Simulation summary

With DFT-PBEsol, we obtain for Al1 Na1 Se2 (C2/c, #15) (-1.6% (001) biaxial strain) (remark: without LO-TO splitting) a highest-frequency Γ mode without LO–TO splitting of 408 cm^-1.

As measured, unstrained Mg2GeO4 (Fd-3m) has a volume of 10.01 Å³/atom (diffraction). With DFT-r2SCAN, we obtain for gamma-magnesium orthogermanate (+1% (001) biaxial strain) an atomic volume of 10.1 Å3/atom.

Calculations on Pt10SnGe (P-1) with DFT-r2SCAN yield a ρ_calc of 18.93 g cm⁻³, a mean distance to the closest neighbouring atom of 2.677 angstrom, a length of lattice vector a of 4.795 angstrom, a unit cell dimension b of 6.200 angstrom, a cell parameter along the c axis of 6.933 angstrom and an avg. distance from Ge to its 12 NNs of 2.790 angstrom.

Calculations on Cs2K2Na3LiTe4 (Fmm2) with HISS yield a computed band gap of 3.06 eV.

With LAK, we obtain for Ni2 Si2 V1 (P4/mbm, #127) (remark: doubtful: it includes the strain energy of another functional's geometry) an E_f of -0.34 eV/atom.

With DFT-HSE06, we obtain for VCu7 (Fm-3m) a bulk modulus B of 119 GPa.

Calculations on C1 Hf2 N2 V2 (Imm2, #44) with r²SCAN+SOC yield an atomic volume of 11.7 Å3/atom.

With DFT-PBEsol, we obtain for Cd3 Se2 Te1 (P3m1, #156) (+3% biaxial strain in (0001), no Poisson relaxation) a strain energy of 16.90 meV per atom and an average in-plane stress (tensile positive) of 2.811 GPa.

Calculations on ordered LuInSe2.5S0.5 (Cm, #8) with r²SCAN+D3(BJ) yield an E_f of -1.39 eV/atom.

Calculations on Mo3 Sb2 V3 (R32, #155) with r²SCAN+SOC yield an atomic volume of 15.6 Å3/atom.

Calculations on ordered ZnSe0.5S0.25Te0.25 (Pm, #6) with DFT-PBEsol yield an atomic volume of 22.9 Å3/atom.

With PET-OMat-S (machine-learned potential), we obtain for Co1 Ni5 (P-6m2, #187) a G_Hill of 82.73 GPa, an aggregate Young's modulus Y (VRH) of 217.8 GPa, a C11 of 329.0 GPa, a C12 of 146.3 GPa, a C13 of 116.9 GPa and a C33 of 361.0 GPa.

With PBEsol+DMFT, we obtain for Mo3 Nb4 Ru1 (Pmmm, #47) a largest persistent d-electron local moment in the paramagnet of 0.112 μ_B, a max. instantaneous d moment of 1.742 μ_B and an effective mass enhancement of 1.105.

Calculations on In4BSb5 (Imm2) with PET-OMAD-S (machine-learned potential) yield a G_Hill of 21.27 GPa, an aggregate Young's modulus Y (VRH) of 55.49 GPa, a polycrystalline Poisson's ratio ν (Hill average) of 0.304, a Vickers hardness predicted by an empirical model of 3.212 GPa, a longitudinal sound velocity vl (polycrystalline) of 3.586 km/s and a polycrystalline transverse sound velocity of 1.903 km/s.

Calculations on Al2 P2 Sr1 (P63/mmc, #194) with DFT-r2SCAN yield an atomic volume of 22.8 Å3/atom.

Calculations on ordered V2Se0.25S0.75 (I4mm, #107) with vdW-DF3-opt1 yield a mean density of states in a window of roughly ±0.4 eV centred on EF of 0.758 states/eV per atom and an energy relative to the composition-weighted average of V2S and V2Se in their P4/nmm forms of 0.911 meV per atom.

Calculations on F3 In3 S1 Se2 (R32, #155) with DFT-PBEsol yield a computed direct gap Eg,dir of 1.243 eV.

Calculations on Sc4As3S (Cmmm) with LAK (remark: doubtful: it includes the strain energy of another functional's geometry) yield an E_f of -1.59 eV/atom.

With DFT-r2SCAN, we obtain for ordered Mg0.5Zn0.5Te (P-4m2, #115) (-1.2% [001] uniaxial strain) an atomic volume of 31.0 Å3/atom.

Calculations on Ca3 Y1 (Pm-3m, #221) with DFT-r2SCAN yield a ρ_calc of 2.154 g cm⁻³, a mean distance to the closest neighbouring atom of 3.848 angstrom, a length of lattice vector a of 5.442 angstrom and a mean Ca-site bond distance (CN = 12) of 3.848 angstrom.

Calculations on Ge1 W1 (P4/nmm, #129) with GW (G0W0@PBEsol) yield a mean density of states in a window of roughly ±0.2 eV centred on EF of 0.175 states/eV per atom and an average electron speed at the Fermi level of 4.645 10⁵ m/s.

Calculations on Be1 P4 Si2 Zn1 (I-4, #82) with DFT-r2SCAN yield a static dielectric constant ε0 of 10.6.

With r²SCAN+SOC, we obtain for Al4 Nb1 Ti1 (Amm2, #38) an E_f of -0.45 eV/atom.

In experiments on Li2HfO3 (monoclinic, C2/c), the formation enthalpy is -1774 kJ/mol (298 K). Calculations on lithium hafnate (Li2HfO3) (Cmmm, #65) with RPA@r²SCAN yield an E_f of -3.02 eV/atom.

With DFT-r2SCAN, we obtain for Cd1 Sc1 Se2 (R-3m, #166) an atomic volume of 22.9 Å3/atom.

Calculations on Fe9Zn2Cd (Cmmm) with DFT-PBEsol (remark: doubtful) yield a computed band gap of 0.00 eV.

With DFT-PBEsol, we obtain for Rb2KAlF6 (P-3m1) a conduction-band effective mass of 0.66 m_0.

Calculations on B7 N4 P3 (I-4m2, #119) (pressurized to 4.5 GPa) with PET-OMAD-S (machine-learned potential) yield an average κL at 300 K of 134.5 W/(m·K), a 300 K lattice thermal conductivity (LTC) transverse to the c axis of 162.9 W/(m·K) and a mean κ_lat of the monoisotopic crystal at T = 300 K of 147.4 W/(m·K).

Calculations on half-Heusler TaIrGe with rev-vdW-DF2 yield a conduction-band effective mass of 0.28 m_0.

With DD-RSH-CAM, we obtain for Au2 Cl2 Cs1 I1 (P21/m, #11) a computed band gap of 3.12 eV.

With PBEsol+DMFT, we obtain for Nb1 Rb3 Se4 (I-43m, #217) a computed band gap of 2.10 eV.

Calculations on ordered Hf0.5Zr0.5O2 (Pc, #7) (-1% (001) biaxial strain) with DFT-r2SCAN yield a computed band gap of 4.55 eV.